First-principles data

According to LDA (VWN), Ru2Rh [C2/c] has a computed band gap of 0.00 eV.
According to MACE-MPA-0 (machine-learned potential), a neutral W vacancy in TiW [Pm-3m] (32-atom cell, Ti-rich) has a formation energy of 1.87 eV.
According to DFT-r2SCAN, N substituting for O in CuO [F-43m] (12.5% N) has a lattice constant a of 4.458 Å, a mean distance from the doped site to its 4 nearest neighbours of 1.846 Å and a change in volume per atom of -0.777 %.
At the DFT-PBEsol level, α-AlLiO2 [R-3m] shows a lattice constant a of 2.802 Å, a lattice constant c of 14.19 Å, a density of 3.403 g/cm³, a mean distance to the nearest neighbour of 1.961 Å and a shortest distance between two atoms of 1.915 Å. In experiments on it, a = 2.799, c = 14.18 Å and the density is 3.41 g/cm³ (α).
At the DFT-PBEsol level, a neutral Nb-on-Ta antisite (next to 12 Co, 1 Nb and 3 Ti) in TiTa2NbCo8 [P3m1] (36-atom cell, from the pure elements) shows a formation energy of 0.18 eV.
At the DFT-PBEsol level, TiHfPb2O6 [I4/m] (remark: doubtful) shows a mean electron effective mass of 0.81 m_e.
At the DFT (LDA) level, a ZrS2(100) slab [Pca21] (film 6.4 angstroms in thickness) shows an ionization energy of 4.66 eV. Experimentally, ZrS2 (P-3m1) has an ionisation energy of 6.9 eV (single crystal, (001) face, photoemission threshold).
At the DFT-PBEsol level, an α-Ga2O3(0001) slab [R-3c] (film 9.0 angstroms in thickness) shows a mean distance to the nearest neighbour of 1.879 Å, a distance between the film's outermost nuclei of 6.853 Å and a shortest distance between two atoms of 1.780 Å.
According to DFT-PBEsol, SnSiO4 [Pmmm] has a volume of 10.1 Å³/atom.
According to PET-OMAD-S (machine-learned potential), AlInN2 [R-3m] has a volume of 10.4 Å³/atom.
At the MACE-MPA-0 (machine-learned potential) level, Zn2GeSiN4 [Pc] shows a shear modulus (Hill average) of 100.8 GPa, a Young's modulus (Hill average) of 254.9 GPa and a Poisson's ratio (Hill average) of 0.264.
At the RPBE level, a zinc-for-copper substitution (Zn_Cu) (next to 2 Al and 10 Cu) in Al3Cu5 [C2/m] (1 out of 15) shows a density of states within about 0.4 eV of the Fermi level of 0.284 states/eV per atom.
According to PET-OMAD-S+D3(BJ) (machine-learned potential), the (110) surface plane of cassiterite (SnO2) (film 13.5 angstroms in thickness) has a surface energy of 1.48 J/m2.
According to DFT-PBEsol, a TiZrO4(100) slab [C2/m] (film 10.3 angstroms in thickness) has a computed smallest direct gap of 2.030 eV. In the lab, bulk TiZrO4 (alloy, Pbcn) shows a band gap of 3.65 eV (diffuse reflectance at room temperature).
According to DFT-PBEsol, a zinc-blende BP(110) slab [F-43m] (film 11.3 angstroms in thickness) has a computed band gap of 0.15 eV. Measurements on bulk BP (F-43m) find a band gap of 2.1 eV (indirect).
According to DFT-PBEsol, a LiHgTe(100) slab [Pnma] (film 11.8 angstroms in thickness) (remark: doubtful: the cells may differ in a second way, such as a distortion that only some of them made, so their differences needn't come from the stated change) has a work function of 4.68 eV.